First-principles data

Task: estimate the r²SCAN result for TiMnSn₄ (P6₂22, No. 180).
Answer: K_0 67 GPa

Task: estimate the r²SCAN result for MgZnSnIrSbO₈ (P2₁, No. 4).
Answer: K_0 134 GPa

Task: estimate the r²SCAN result for ZnMoN₂ (P6₃mc, No. 186).
Answer: K_0 259 GPa

Q: What does r²SCAN+rVV10 give for BaB₂S (P4/mmm, No. 123)?
A: The K_0 is 71 GPa.

Q: What does r²SCAN give for Nb₃VO₁₀ (C2/c, No. 15)?
A: The K_0 is 38 GPa.

Task: estimate the GGA-PBEsol result for TaGa2Si (Cmmm).
Answer: K_0 143 GPa

Q: What does r²SCAN+rVV10 give for Sc₃SbTe₃ (P-3, No. 147)?
A: The K_0 is 47 GPa.

Q: What does r²SCAN give for Gd₃AlO₆ (Cmc2₁, No. 36)?
A: The K_0 is 147 GPa.

Q: What does r²SCAN give for Ga2Se3 (P61)?
A: The K_0 is 33 GPa.
Experimentally, Ga2Se3 (Cc) has a bulk modulus of 51 GPa (powder, high-pressure X-ray diffraction).

Task: estimate the r²SCAN+rVV10 result for YScS3 (Pnma).
Answer: K_0 83 GPa

Q: What does r²SCAN+rVV10 give for CsCuTiSeS2 (P21)?
A: The K_0 is 22 GPa.

Q: What does r²SCAN give for AlTa₂N₃ (P6₃/mmc, No. 194)?
A: The K_0 is 334 GPa.

Task: estimate the r²SCAN result for ZrRe₂ (R-3m, No. 166).
Answer: K_0 265 GPa

Task: estimate the r²SCAN+U+rVV10 result for CoHPO3·H2O (P1).
Answer: K_0 24 GPa

Q: What does r²SCAN+rVV10 give for Ca₅Al₂As₆ (Pbam, No. 55)?
A: The K_0 is 57 GPa.

Q: What does r²SCAN give for TiNi₂Pt (Cmcm, No. 63)?
A: The K_0 is 228 GPa.